First-principles data

Compound  Space group  System  Functional  Remark  Electron affinity [eV]  expt.
(112̄0) Y₂OTe₂ surface  P6̄m2  6.0 Å thick film  r2SCAN meta-GGA  -  3.4  -
β-gallium selenide  -  two-dimensional (2D) nanosheet, 2-layer slab  PBE+D3(BJ)  -  3.9  GaSe (phase not stated): electron affinity 3.35 eV
Ga2AlNAs2  I-4m2  (100) surface, 3.8 Å film  DFT (PBE)  -  4.4  -
indium monosulfide  P6₃/mmc  two-dimensional (2D) nanosheet, 2-layer slab  RPBE+D3(BJ)  -  4.7  -
2H-tungsten disulfide  -  two-dimensional (2D) nanosheet, 4-layer slab  PBE0@PBE  -  3.4  WS2 (R3m): electron affinity 3.62 eV (film, 1 layer, inverse photoemission with UPS)
(112̄0) GaAl₂N₃ surface  P3̄m1  5.8 Å thick film  PBEsol+D3  -  4.4  -
wolframite-type ScTaO4  P2/c  (010) surface, 11.3 Å film  r2SCAN meta-GGA  -  2.8  -
(010) GeSe₂O₆ surface  P2₁/c  7.0 Å thick film  RPBE  -  4.2  -
lonsdaleite (carbon)  -  (0001) face, H-capped slab of thickness 6.2 Å  DFT (PBEsol)  -  0.9  -
chalcopyrite MgSiN2  I-42d  (110) surface, 8.2 Å film  TPSS  -  2.7  -
ordered HfSe₀.₇₅S₁.₂₅  Cm  two-dimensional (2D) nanosheet, 1 monolayer  PBE+D3(BJ)  -  5.1  -
ordered In₀.₅Ga₀.₅Se  Pm  two-dimensional (2D) nanosheet, 2-layer slab  rVV10  -  4.6  -
α-germanium monosulfide  -  two-dimensional (2D) nanosheet, 1 monolayer  DFT-LDA  -  3.5  GeS (Pnma): electron affinity 4.11 eV (photoemission ionisation energy minus band gap)
(010) ordered Sn₀.₄Ge₀.₆Se₀.₂Te₀.₈ surface  Cm  8.5 Å thick film  HSE06 hybrid DFT  doubtful: the k-mesh, or the interpolation on it, may be too coarse  3.8  -
(001) B1 lead selenide surface  -  12.4 Å thick film  r2SCAN meta-GGA  -  3.3  PbSe (Fm-3m): electron affinity 4.2 eV
w-BN  P63mc  (10-10) surface, 4.4 Å film  DFT (PBE)  -  1.2  BN (cubic, F-43m): electron affinity -0.3 eV